Calculated properties

r2SCAN run on CoCu2Ba2O2SeS [Cmmm, orthorhombic] (remark: doubtful: the cell isn't fully relaxed) finished: density of states within about 0.4 eV of the Fermi level = 0.123 states/eV per atom, spin polarisation near the Fermi level = -64.24 %, largest spin moment on one atom = 2.486 μB, energy of mixing from Ba2Cu2CoO2S2 and Ba2Cu2CoO2Se2 in the I4/mmm structure = -9.876 meV/atom
HSE12s run on scandium niobate (100) [C2/m, monoclinic], 12.3 Å film finished: theoretical band gap = 4.85 eV; vs measured: ScNbO4 (P2/c): optical gap 4.8 eV (from a fit with excitons, not a Tauc plot, at room temperature, by diffuse reflectance, on a powder)
r2SCAN run on NiAs-type CuSn [P63/mmc, hexagonal], point defect Si_Sn, 1 in 16 finished: density of states within about 0.4 eV of the Fermi level = 0.324 states/eV per atom
r2SCAN+SOC run on AuRh2Y4 [R-3m, rhombohedral] (remark: doubtful: it includes the strain energy of another functional's geometry) finished: formation energy = -0.79 eV/atom